Simulation summary

crystal, symmetry, system, method, remark, result, lab value
hexagonal nickel selenide, No. 194, +2% biaxial strain in the (11-20) plane, PBEsol, -, theoretical E_g 0.00 eV, -
MgZnO2, P3m1, "-4.5% biaxial strain in the (0001) plane, other dimensions held", PBEsol, -, nearest-neighbor distance averaged over all atoms 1.911 Å; shortest O–X distance (X in the first shell) 1.899 Å; longest O–X distance (X = first-shell neighbor) 1.927 Å, -
HfPbGeSiO8, P2, -, MACE-MPA-0 (machine-learned potential), -, Hill shear modulus 82.73 GPa; Young's modulus E in the Hill approximation 216.1 GPa, -
Ir1 Sn2, No. 225, -, PW91, -, lowest zone-centre optic mode frequency (negative when imaginary) 138.6 1/cm, -
titanium dioxide, No. 180, -, PBE, -, V/N 20.1 Å^3/atom, TiO2 (P42/mnm): volume = 10.40 Å³/atom (diffraction)
Hf1 O8 Ti3, No. 71, "+1.5% uniaxial strain along [010], other dimensions held", r2SCAN, -, hole eff. mass (directional harmonic avg.) 2.883 m_e, -
Ti3GeO8, P3m1, -, PBEsol, doubtful, hole eff. mass (directional harmonic avg.) 1.307 m_e, -
Heusler LiAg2Sn, -, -, PBE, without LO-TO splitting, top zone-centre optical mode 262 1/cm, -
As3 Ga7 Sb4, No. 8, -, r2SCAN, -, V/N 26.1 Å^3/atom, -
stannite-type CFTSe, -, -, PBEsol, -, a 5.671 Å; lattice constant c 11.09 Å; ρ 5.752 g/cm3; nearest-neighbor distance averaged over all atoms 2.403 Å; shortest Sn–X distance (X in the first shell) 2.639 Å; longest Sn–X distance (X = first-shell neighbor) 2.639 Å, "a = 5.704 Å (tetragonal), density = 5.6 g/cm³ (tetragonal)"
theta-TaN, P-6m2, +0.8% uniaxial strain along [1-100], revPBE, -, V/N 11.1 Å^3/atom, unstrained TaN (P-6m2): volume = 10.78 Å³/atom (diffraction)
cadmium manganite, No. 70, -, revTPSS, -, net magnetization 0.00 μ_B/atom, -
Pb4 Se3 Te1, No. 221, -1.2% uniaxial strain along [111], PBE, -, lowest zone-centre optic mode frequency (negative when imaginary) -28.94 1/cm, -
Ge1 Hf2 O8 Zr1, No. 38, -, HSE06@PBE, -, theoretical min. direct gap 4.051 eV, -
Bi1 Nb1 S6 Sr2, No. 123, -, MACE-MPA-0 (machine-learned potential), -, lowest zone-centre optic mode frequency (negative when imaginary) -173.6 1/cm, -
Hf1 Mo1 P2, No. 164, -, LDA, -, theoretical E_g 0.00 eV, -
Mo1 Nb3 S8, No. 25, -, r²SCAN+rVV10, doubtful, DOS near E_F (about ±0.4 eV) 0.544 states/eV per atom, -
Ni1 Pt1, No. 166, on the lattice of NiFe, PBE, -, DOS near E_F (about ±0.2 eV) 1.293 states/eV per atom; mean Fermi speed 3.780 10⁵ m/s; spin polarization P close to the Fermi level -54.48 %; largest on-site spin moment 0.650 Bohr magnetons, "unstrained Ni0.5Pt0.5 (alloy, Fm-3m): ordered moment = 0.28 μB (for Ni, magnetic diffuse neutron scattering)"
Bi2RuFeO6, R3, -, PBE, -, DOS near E_F (about ±0.2 eV) 0.729 states/eV per atom; largest on-site spin moment 3.682 Bohr magnetons, -
Cd2 Mg1 S4 Zn1, No. 156, +1.5% biaxial strain in the (0001) plane, GW (G₀W₀@PBE), -, theoretical E_g 2.63 eV, -
Al2 Ga1 N4 Sc1, No. 99, "-3% uniaxial strain along [100], other dimensions held", PBE, doubtful, static k value 41.8, -
tungsten triselenide, No. 191, -, r2SCAN, doubtful: it includes the strain energy of another functional's geometry, enthalpy of formation 0.16 eV per atom, -
As3 Ga4 Sb1, No. 8, -, MACE-MPA-0 (machine-learned potential), -, V/N 25.2 Å^3/atom, -
Hf4 Se7 Te1, No. 8, -, LDA, doubtful: it includes the strain energy of another functional's geometry, enthalpy of formation -1.25 eV per atom, -